DFT results

Calculations on GaCu2 in I4/mmm with DFT (PBEsol) yield an enthalpy of formation of -0.1 eV/atom.
Calculations on Al2ScInN4 (aluminum scandium indium nitride) in P4mm, No. 99 with PET-OMAD-S (machine-learned potential) yield an enthalpy of formation of -1.0 eV/atom.
With r2SCAN meta-GGA, we obtain for intermetallic TiAg in P4/nmm, No. 129 an enthalpy of formation of 0.0 eV/atom. As measured, it has a formation enthalpy of -3.199 kJ/mol, or -0.01658 eV/atom (powder, direct synthesis calorimetry).
Calculations on ZrGeC2 in P3m1 with PET-OMAD-S (machine-learned potential) yield an enthalpy of formation of 0.3 eV/atom.
With DFT (PBEsol), we obtain for Mg4H5F3 in Imm2, No. 44 an enthalpy of formation of -1.4 eV/atom.
Calculations on hexagonal La2O2S with vdW-DF-cx yield an enthalpy of formation of -3.4 eV/atom. As measured, it has a formation enthalpy of -1724 kJ/mol (powder, average of compiled experimental values).
With optB86b-vdW, we obtain for Ti2NbCN2 in I4/mmm an enthalpy of formation of -1.5 eV/atom.
Calculations on K4BeAs2 (potassium beryllium arsenide) in R-3m, No. 166 with DFT (PBEsol) yield an enthalpy of formation of -0.4 eV/atom.
With DFT-LDA, we obtain for LiCu2Ge in Fm-3m an enthalpy of formation of -0.2 eV/atom.
Calculations on HfTiCN in P4/mmm, No. 123 with r2SCAN meta-GGA yield an enthalpy of formation of -1.5 eV/atom.
With DFT (PBEsol), we obtain for chalcopyrite InAgTe2 an enthalpy of formation of -0.2 eV/atom. As measured, it has a formation enthalpy of -123 kJ/mol, or -0.3187 eV/atom.
With DFT (PBE), we obtain for SrB6 (strontium boride) in Pm-3m, No. 221 an enthalpy of formation of -0.5 eV/atom. In experiments on it, the formation enthalpy is -50.4 kcal/mol (298 K).